[r2SCAN+rVV10] ordered MgTe0.5Se0.5 (space group R3m, #160), neutral V(Mg): net moment change per monovacancy (ΔM_vac) = 2 μ_B
[r2SCAN+rVV10] Sc5Si6 (space group Cmmm): calculated energy band gap = 0.0 eV
[DFT-HSE06] Hg2Ni2OF6 (space group Fd-3m): calculated energy band gap = 2.1 eV
[DFT-r2SCAN] Tb3Be2Ge4 (space group C2/m): ΔE_f = -0.8 eV per atom
[DFT-r2SCAN] SnHg2SiP4 (space group I-4, #82), Zn(i) (remark: with one Sn atom pushed out of its site): intercalation voltage for one added Zn atom = -0.90 V, relaxation volume of one Zn interstitial = 23.4 Å^3
[r2SCAN+U] β-Mn2V2O7 (space group C2/m), (110) surface: E_vac − E_VBM = 6.2 eV; vs expt.: Mn2V2O7 (phase not stated): ionisation energy 5.5 eV (film, UPS)
[r2SCAN+rVV10] β-LiAsSe2: volume per atom = 22 Å³/atom; vs expt.: volume 21.74 Å³/atom (100 K, diffraction)
[DFT-r2SCAN] Ta4K2O11 (space group R-3c, #167): ΔE_f = -3.0 eV per atom
[r2SCAN+rVV10] AlIn2Sb3 (space group I-4m2, #119), (116) facet: χ (semilocal DFT) = 4.10 eV, semilocal ionization energy = 4.79 eV
[DFT-r2SCAN] Ba2PbAs2O8 (space group R-3m, #166), (10-11) facet: surface energy σ = 0.5 J/m²
[DFT-r2SCAN] Ta (space group Pm-3m, #221), no spin: volume per atom = 18 Å³/atom; vs expt.: Ta (P-421m): volume 18.44 Å³/atom (295 K, diffraction)
[DFT-HSE06] wurtz-stannite CdLi2GeS4: calculated minimum direct energy gap = 3.51 eV; vs expt.: band gap 3.15 eV
[r2SCAN+rVV10] Nb3Te4 (space group P63/m): elastic shear modulus = 41 GPa, E-modulus = 102 GPa
[DFT-r2SCAN] BiInSeS2 (space group P21/m), neutral In vacancy, In-rich: E_f = 3.8 eV
[r2SCAN+rVV10] AgHoSe2 (space group P212121, #19) (remark: 4f levels left out): calculated energy band gap = 1.5 eV
[DFT-PBEsol] PtNbGe (space group Pnma, #62): elastic shear modulus = 62 GPa, E-modulus = 171 GPa
[r2SCAN+rVV10] SnCdCu2SeS3 (space group Cm, #8): ΔE_f = -0.5 eV per atom
[DFT-r2SCAN] monoclinic tridymite (SiO2) (space group Cc, #9), (10-1) facet (remark: may be polar): surface energy σ = 2.2 J/m²; vs expt.: SiO2 (phase not stated): mean surface energy 0.287 J/m² (surface free energy in vacuo)
[RPBE] HgCu2GeSeS3 (space group Cm, #8), (010) facet: hydrogen adsorption energy calculated with the RPBE functional = 0.47 eV
[r2SCAN+rVV10] La5Sb4I (space group Immm, #71): elastic shear modulus = 30 GPa, E-modulus = 76 GPa
[r2SCAN+rVV10] MoInO4 (space group P2/c, #13): maximum on-site magnetic moment = 0.46 μ_B, μ_0M_s = 0.00 T, energy change from FM to the most stable non-FM ordering = -20 meV per magnetic atom
[DFT-r2SCAN] Pd6Sc5Ca (space group P4/mmm, #123), neutral V(Pd): net moment change per monovacancy (ΔM_vac) = 0.00 μ_B
[DFT-r2SCAN] AlIrLi2 (space group F-43m, #216), (331) facet: surface energy σ = 1.3 J/m²
[DFT-r2SCAN] NiZn3 (space group I4/mmm): net magnetic moment μ = 0.0 μB per atom